Calculated properties

crystal, space group, system, functional, result, experiment
NiRhAl2, P4/mmm, -, DFT (PBEsol), bulk modulus K 190 GPa, -
Ta2W3, "R-3m, rhombohedral", -, DFT (PBEsol), volume 16.4 A^3/atom, -
ZrHfCN, "P4/mmm, tetragonal", -, r2SCAN meta-GGA, formation energy per atom -1.55 eV atom⁻¹, -
AgAl, "R-3m, rhombohedral", -, DFT-LDA, volume 15.7 A^3/atom, -
KF, Fm-3m, -, DFT (PBE), bulk modulus K 29 GPa, bulk modulus = 31.6 GPa
Cu5Ca, "P6/mmm, hexagonal", -, WC, formation energy per atom -0.12 eV atom⁻¹, -
Pd3Mo, "I4/mmm, tetragonal", -, DFT (PBE), "near-Fermi-level density of states (DOS, window half-width ≈ 0.2 eV) 0.802 states/eV per atom; average Fermi velocity 3.601 10⁵ m/s", -
Ruddlesden-Popper cesium tetrachlorocadmate, -, -, WC, direction-averaged hole mass mh (harmonic mean) 0.779 m₀, -
Al2Ru3Ti, "P-3m1, trigonal", -, MACE-MPA-0 (machine-learned potential), C44 128.8 GPa; isotropic Poisson ratio (VRH) 0.261; longitudinal sound velocity vl (polycrystalline) 6.718 km/s; polycrystalline shear wave velocity 3.820 km/s; Debye temperature from elastic wave velocities 524.7 K, -
BeTe, F-43m, -, DFT (PBEsol), density 5.134 g cm⁻³; mean nearest-neighbour (NN) spacing 2.430 angstrom; lattice parameter a 5.612 angstrom; mean Be-site bond distance (CN = 4) 2.430 angstrom, "density = 5.09 g/cm³, a = 5.626 Å (sphalerite, 298 K)"
Li2ZrN2, P-3m1, -1.6% biaxial strain in the (0001) plane, r2SCAN meta-GGA, direction-averaged hole mass mh (harmonic mean) 0.529 m₀; energy difference ΔE with respect to the unstrained lattice 7.786 meV/atom; average in-plane stress (tensile positive) -7.335 GPa, -
NiW3, "Pm-3m, cubic", -, r2SCAN meta-GGA, formation energy per atom 0.23 eV atom⁻¹, -